Computed values

According to r²SCAN+rVV10, La3Sb2Te3 (I4/mmm) has an atomic volume of 33 A^3/atom.
At the HSEsol level, cubic BiLiS2 (No. 227) shows a formation enthalpy of -0.8 eV per atom.
According to HSE, cubic magnesium telluride (No. 216) has a computed minimum direct band gap of 3.33 eV and a computed band gap with SOC of 3.04 eV. When it is measured, the band gap is 3.5 eV (quoted in the Experimental column of Table 1) and the band gap is 3.6 eV.
According to r²SCAN, the (11-2) surface of triclinic Hf3CeO8 (No. 2) has an ionization energy of 6.9 eV.
At the HSE level, monoclinic InK5Se4 (No. 11) shows a computed minimum direct band gap of 2.53 eV.
According to r²SCAN, monoclinic SnGeTe2 (No. 8) has an atomic volume of 31 A^3/atom.
At the r²SCAN+U level, orthorhombic Ti2NiO5 (No. 63) shows a frequency of the lowest-lying optic mode at the zone centre of 109 cm-1.
According to HSE, tetragonal AlBe2CuTe4 (No. 82) has a computed bandgap of 2.4 eV.